Computed values

[PBEsol+DMFT at 600 K with J = 0.65 eV] spinel Co2LiO4, j: 0.65, double counting: following, kelvin: 600: relative DMFT spectral weight of the magnetic ions at the poorer gap edge (taken as 0 for no gap or a gap set by a wide band) = 0.0 %
[r2SCAN] Lu2Ni2In [Cmmm]: shear modulus G = 44 GPa, Young's modulus E = 113 GPa
[diffusion Monte Carlo on cohesion (with LDA's fixed nodes, against r²SCAN+rVV10)] KHI2 [I4/mcm]: DMC correction to E_coh = -0.08 eV/atom
[r2SCAN] Mn4Ba2GeP3 [P4/mmm]: calculated density = 5.08 g cm⁻³, energy above the lowest-energy combination of other phases = 27 meV atom⁻¹, cohesive energy Ec = 3.99 eV/atom, N(EF) = 0.18 per eV per atom
[r²SCAN+rVV10] V2BrCl3 [Pmmn]: highest magnetic moment on any atom = 2.38 Bohr magnetons, magnetization = 0.00 T, energetic preference for ferromagnetism over the lowest-lying alternative ordering = -114.9 meV per magnetic atom
[r²SCAN+rVV10] MnNiI2 [P-4m2]: calculated density = 5.95 g cm⁻³, energy above the lowest-energy combination of other phases = 434 meV atom⁻¹, cohesive energy Ec = 2.99 eV/atom
[r²SCAN+rVV10] CdTl2Te4 [I-4]: shear modulus G = 13 GPa, Young's modulus E = 34 GPa
[r2SCAN] KCaCO3F [P-6m2]: magnetic moment = 0.00 μ_B/atom
[r²SCAN+rVV10] InCuRb2Br6 [I4/m]: calculated bandgap energy = 0.11 eV
[r²SCAN+D4] delafossite TaCuN2 [R-3m]: formation enthalpy = -0.74 eV/atom
[LDA] HgBa2O2I2 [C2/m]: magnetic moment = 0.00 μ_B/atom
[r2SCAN] Bi2O4NCl [Cmm2]: formation enthalpy = -0.91 eV/atom
[HSE06] BiYbLi [Pnma]: calculated bandgap energy = 0.40 eV
[r²SCAN+rVV10] Pa3Co3Sb4 [I-43d]: bulk modulus B0 = 144 GPa
[r²SCAN+U fit to orders, Monte Carlo] Ni2PbF6 [Fm-3m]: antiferromagnetic ordering temperature T_N by total-energy mapping = 218 K
[HSE06] HfMgTe3 [Fddd]: calculated Eg (direct) = 0.38 eV
[r2SCAN] K2CeP2O8 [I41/amd]: formation enthalpy = -2.79 eV/atom
[PBE] Ga2Ag3Mg [P-3m1]: atomic volume = 18.0 Å3/atom
[r²SCAN+rVV10] InBr [P-3m1]: atomic volume = 32.9 Å3/atom [experiment: InBr (Cmcm): volume = 32.67 Å³/atom (diffraction)]
[HSE06] CaPoF6 [P42/m]: calculated bandgap energy = 6.33 eV
[r2SCAN] PbMgTe2O6 [R-3]: calculated density = 6.22 g cm⁻³, energy above the lowest-energy combination of other phases = 249 meV atom⁻¹, cohesive energy Ec = 3.93 eV/atom
[r²SCAN+rVV10] PtPdTe2 [R3m]: magnetic moment = 0.00 μ_B/atom
[PBE] VFeOF5 [P21]: formation enthalpy = -2.46 eV/atom
[r2SCAN] AuCu4Tb [F-43m] (remark: 4f moments left out): magnetic moment = 0.00 μ_B/atom
[HSE06+D3] C4H2S4 [P1]: formation enthalpy = 0.23 eV/atom
[r2SCAN] Fe3Co4Ge [Im-3m]: formation enthalpy = -0.20 eV/atom
[r2SCAN] GdYB4C4 [I422]: atomic volume = 10.4 Å3/atom
[r2SCAN] BiBeHf [R-3m]: magnetic moment = 0.00 μ_B/atom
[r²SCAN+rVV10] Cd2HgTl2Te4 [C2/c]: magnetic moment = 0.00 μ_B/atom
[r2SCAN] Cu2MnGeS4 [Pmn21]: highest magnetic moment on any atom = 4.16 Bohr magnetons, magnetization = 0.00 T [experiment: ordered moment = 4.3 μB (for Mn, neutron diffraction)]
[r²SCAN+rVV10] AuYTe2 [Pmn21]: formation enthalpy = -1.05 eV/atom
[r²SCAN+U] VBrCl2 [C2/m]: calculated density = 3.25 g cm⁻³, energy above the lowest-energy combination of other phases = 10 meV atom⁻¹